Calculated properties

Task: estimate the HSEsol result for Sr₅O₄(O₂) (space group C2/m, no. 12).
Answer: formation energy -2.60 eV/atom

Q: What does r²SCAN give for CmZn₁₅GaGe₁₅As₂₄P₈ (space group P1, no. 1)?
A: The formation energy is -0.25 eV/atom.

Task: estimate the r²SCAN result for Nb₂Si (space group Pnma, no. 62).
Answer: formation energy -0.65 eV/atom

Task: estimate the r2SCAN+D4 result for (C₁₆H₁₇ONSe)(C₁₆H₁₇O₂N) (space group P1, no. 1).
Answer: formation energy -0.09 eV/atom

Q: What does r2SCAN+rVV10 give for Al₇RuNbSi₁₅O₄₂(O₂)₃ (space group P1, no. 1)?
A: The formation energy is -2.80 eV/atom.

Task: estimate the r²SCAN result for BaUSiO₆ (space group P4₂/m, no. 84).
Answer: formation energy -3.26 eV/atom

Q: What does r2SCAN+U give for Co8UO4(SO4)7 (space group Cmm2)?
A: The formation energy is -1.63 eV/atom.

Q: What does r²SCAN give for Pt₈AsTe₇ (space group R3m, no. 160)?
A: The formation energy is -0.36 eV/atom.

Task: estimate the r²SCAN result for ThPdAuSi₂ (space group I4̄m2, no. 119).
Answer: formation energy -0.80 eV/atom

Q: What does r2SCAN+U give for Cu₃Pt₂Ta₂O₁₂ (space group Pn3̄, no. 201)?
A: The formation energy is -1.64 eV/atom.

Task: estimate the r²SCAN result for Tc₅FeRh₂ (space group Amm2, no. 38).
Answer: formation energy -0.09 eV/atom

Q: What does r²SCAN give for Pd5Pb3 (space group Pmma)?
A: The formation energy is -0.28 eV/atom.

Task: estimate the r2SCAN+rVV10 result for Be₈Se₉ (space group Cm, no. 8).
Answer: formation energy -0.84 eV/atom

Task: estimate the HSE06+D3 result for CsZnSi₃As₅ (space group P222₁, no. 17).
Answer: formation energy -0.18 eV/atom

Task: estimate the r2SCAN+rVV10 result for NaSiSe₂ (space group P2/c, no. 13).
Answer: formation energy -0.85 eV/atom

Q: What does r²SCAN give for Zr₅Sn₃N (space group P6₃/mcm, no. 193)?
A: The formation energy is -0.95 eV/atom.

Q: What does r2SCAN+rVV10 give for BaNb3Te3 (space group P21/m)?
A: The formation energy is -0.91 eV/atom.

Q: What does r²SCAN give for IrPt₆CuSi₄ (space group P4̄2m, no. 111)?
A: The formation energy is -0.68 eV/atom.

Task: estimate the r2SCAN+U result for rhombohedral BaCeO3 (space group R-3c).
Answer: formation energy -3.51 eV/atom
Experiment gives BaCeO3 (Pnma) a formation enthalpy of -1690 kJ/mol (298.15 K, solution calorimetry in HCl + KI).

Task: estimate the r2SCAN+U result for Bi₄FeGa₃O₁₂ (space group R3c, no. 161).
Answer: formation energy -1.68 eV/atom

Task: estimate the r2SCAN+rVV10 result for HfSnO4 (space group P21212).
Answer: formation energy -2.87 eV/atom

Q: What does r²SCAN give for ordered Sn₁.₅Ge₀.₅O₃ (space group R3, no. 146)?
A: The formation energy is -1.62 eV/atom.

Q: What does HSE give for LaCuO3 (space group R-3c)?
A: The formation energy is -2.00 eV/atom.

Q: What does r2SCAN+D4 give for P15S2 (space group Pc)?
A: The formation energy is -0.01 eV/atom.